{"formula": "HHgCl3", "sg": "P-1", "case": "under 1.5 GPa", "xc": "HSE06+D3", "calculated bandgap [eV]": 4.22}
{"formula": "SrCa2N2", "sg": "P-3m1", "xc": "HSE06", "calculated bandgap [eV]": 2.59}
{"formula": "Sc3Co6ZnIn2", "sg": "C2/m", "xc": "HSE06", "calculated bandgap [eV]": 0.00}
{"formula": "PbSi2CGe2", "sg": "Imm2", "xc": "HSE06", "calculated bandgap [eV]": 0.00}
{"formula": "Ag3AlGa2O6", "sg": "C2/m", "case": "uniaxial strain ε = +1% along [001]", "xc": "GW (G0W0@PBEsol)", "calculated bandgap [eV]": 2.07}
{"formula": "VSbO5", "sg": "C2/c", "xc": "LDA+U", "calculated bandgap [eV]": 2.00}
{"formula": "CaAgP", "sg": "P63/mmc", "xc": "evGW@r²SCAN", "calculated bandgap [eV]": 0.89}
{"formula": "PrInSe2", "sg": "Amm2", "xc": "HSE06", "calculated bandgap [eV]": 0.00}
{"formula": "ZrCo2As2", "sg": "I4/mmm", "xc": "r2SCAN", "calculated bandgap [eV]": 0.00}
{"formula": "TlInO2", "sg": "R-3m", "xc": "HSE06", "calculated bandgap [eV]": 1.42}
{"formula": "NaYRuH6", "sg": "F-43m", "case": "-0.8% equibiaxial strain in (111)", "xc": "HSE06", "calculated bandgap [eV]": 3.96}
{"formula": "KNaO", "sg": "P4/nmm", "xc": "GW (G0W0@HSE06)", "calculated bandgap [eV]": 4.82}
{"formula": "Pt3Al", "sg": "Pm-3m", "case": "-3.6% biaxial strain in the (001) plane", "xc": "PBEsol", "calculated bandgap [eV]": 0.00}
{"formula": "NaBaSeF", "sg": "P4/nmm", "case": "on the lattice of NaBaTeF", "xc": "DD-PBE0", "calculated bandgap [eV]": 3.95}
{"formula": "FeIr3", "sg": "I4/mmm", "xc": "OFR2", "calculated bandgap [eV]": 0.00}
{"formula": "BiAgSeS", "sg": "P3m1", "case": "on the lattice of YAgSeS", "xc": "HSE06", "calculated bandgap [eV]": 0.82}
{"formula": "ordered CdBr0.75Cl1.25", "sg": "Pm", "xc": "HSE06+D3(BJ)", "calculated bandgap [eV]": 4.26}
{"formula": "MoP2", "sg": "C2/m", "case": "on the lattice of NbP2", "xc": "HSE06", "calculated bandgap [eV]": 0.00, "expt.": "unstrained MoP2 (orthorhombic Cmc21): band gap 0 eV (metallic, no gap)"}
{"formula": "AgIn2BiI6", "sg": "R3", "xc": "HSE06", "calculated bandgap [eV]": 2.05}
{"formula": "Nb3Ni2", "sg": "I4/mmm", "xc": "r²SCAN+rVV10", "calculated bandgap [eV]": 0.00}
{"formula": "Zn2SnSiSbP3", "sg": "P1", "xc": "SCAN0", "calculated bandgap [eV]": 2.16}
{"formula": "CaMgSe2", "sg": "P4/mmm", "case": "-1% equibiaxial strain in (100)", "xc": "B3LYP", "calculated bandgap [eV]": 2.49}
{"formula": "Na3CuAgAuC6", "sg": "Cm", "xc": "HSE06", "calculated bandgap [eV]": 2.09}
{"formula": "GaAl3N3As", "sg": "P3m1", "case": "on the lattice of GaAl3N3Sb", "xc": "HSE06", "calculated bandgap [eV]": 0.00}